{"compound": "tetragonal BaCaSn2O6", "space_group": "P4/mmm", "method": "r²SCAN", "remark": "doubtful: it includes the strain energy of another functional's geometry", "heat of formation [eV/atom]": -2.4}
{"compound": "trigonal selenium", "space_group": "P3_121", "method": "PBEsol", "direction-averaged hole mass mh (harmonic mean) [mₑ]": 0.208, "experiment": "hole mass = 1.4 m_e (trigonal, density-of-states)"}
{"compound": "tetragonal Ge2Si", "space_group": "I-4m2", "system": "(001) biaxial strain, ε∥ = +2%, ε⊥ = 0", "method": "MACE-MPA-0 (machine-learned potential)", "lowest optical phonon frequency at Γ (imaginary shown as negative) [cm⁻¹]": 89.88}
{"compound": "B3 magnesium sulfide", "method": "PET-OMat-S (machine-learned potential)", "volume per atom [Å^3/atom]": 23, "experiment": "MgS (Fm-3m): volume = 17.61 Å³/atom (diffraction)"}
{"compound": "cubic GdCo2", "space_group": "F-43m", "method": "LDA", "magnetization M [μB per atom]": 0.0, "experiment": "GdCo2 (Laves phase, Fd-3m): saturation moment per atom = 1.65 μB (crystalline, extrapolated to 0 K)"}
{"compound": "rhombohedral SrAl2ZrO6", "space_group": "R32", "system": "under 16 GPa pressure", "method": "PBEsol", "theoretical minimum direct energy gap [eV]": 3.703}
{"compound": "orthorhombic FeCoF4", "space_group": "Cmmm", "system": "uniaxial strain ∥ [010]: -1.6%", "method": "PBE", "volume per atom [Å^3/atom]": 12}
{"compound": "BiPTa2O4S4", "system": "sheet", "method": "LAK", "direction-averaged hole mass mh (harmonic mean) [mₑ]": 3.256}
{"compound": "2H-zinc sulphide", "system": "uniaxial strain ∥ [11-20]: -2%", "method": "PBEsol", "energy difference ΔE with respect to the unstrained lattice [meV per atom]": 2.427, "axial stress under uniaxial loading (tensile positive) [GPa]": -1.930}
{"compound": "In2NbSbO8", "space_group": "Cm", "method": "PBE0", "theoretical band gap [eV]": 4.4}
{"compound": "cubic Zn4Te3S", "space_group": "P-43m", "system": "(001) biaxial strain, ε∥ = -2.4%, ε⊥ = 0", "method": "rSCAN", "theoretical minimum direct energy gap [eV]": 1.676}
{"compound": "monoclinic FeNi3B3", "space_group": "Cc", "system": "-0.8% (001) biaxial strain", "method": "PBE", "magnetization M [μB per atom]": 0.2}
{"compound": "hcp ruthenium", "system": "under 6 GPa pressure", "method": "GFN1-xTB (tight binding)", "remark": "without LO-TO splitting", "highest optical phonon frequency at Γ [cm⁻¹]": 225}
{"compound": "InGa2Al3P6", "space_group": "P31m", "method": "PBE", "incompressibility [GPa]": 76}
{"compound": "Cu2O", "space_group": "R-3m", "system": "+2.4% uniaxial strain along [1-100]", "method": "HSE06", "theoretical band gap [eV]": 2.7, "experiment": "unstrained Cu2O (Pn-3m): band gap = 2.2 eV (0 K)"}
{"compound": "tetragonal SnZnTe2", "space_group": "P-4m2", "method": "LDA", "lowest optical phonon frequency at Γ (imaginary shown as negative) [cm⁻¹]": 26.79}
{"compound": "orthorhombic AgCoCrO4", "space_group": "Imma", "method": "PBE+U", "heat of formation [eV/atom]": -1.2}
{"compound": "trigonal YGaN2", "space_group": "P3m1", "system": "+2.4% (0001) biaxial strain", "method": "PBEsol", "a-axis lattice constant [Å]": 3.604, "lattice parameter c [Å]": 5.284, "density [g/cm^3]": 5.213, "average nearest-neighbor distance [Å]": 2.030, "shortest Y–neighbor distance in the first coordination shell [Å]": 2.169, "maximum distance from Y to its first-shell neighbors [Å]": 2.318}
{"compound": "SnSe", "space_group": "P42/mmc", "system": "on the lattice of PtSe", "method": "r²SCAN", "remark": "doubtful", "density of electronic states g(E) within roughly 0.2 eV on either side of the Fermi level [states/eV per atom]": 0.472}
{"compound": "tetragonal Hg4MgSeTe4", "space_group": "I-4", "system": "uniaxial strain ∥ [110]: +0.75%", "method": "PBE", "volume per atom [Å^3/atom]": 35}
{"compound": "trigonal Zr2SSe3", "space_group": "P3m1", "method": "GFN1-xTB (tight binding)", "remark": "doubtful: it relaxed to a cell whose proportions differ from the given one's by over 8%", "C33 [GPa]": 68.45, "C44 [GPa]": 4.09, "ν_VRH": 0.365}
{"compound": "trigonal lanthanum lutetium oxide", "space_group": "P3m1", "system": "+2% (0001) biaxial strain", "method": "PBEsol", "theoretical minimum direct energy gap [eV]": 3.666, "experiment": "unstrained LaLuO3 (perovskite, Pnma): optical gap = 5.6 eV"}
{"compound": "cubic CuAlCr4S8", "space_group": "F-43m", "method": "PBEsol", "remark": "doubtful: it includes the strain energy of another functional's geometry", "heat of formation [eV/atom]": -0.8}
{"compound": "rhombohedral KTaS3", "space_group": "R3m", "system": "under 4 GPa pressure", "method": "r²SCAN", "volume per atom [Å^3/atom]": 22}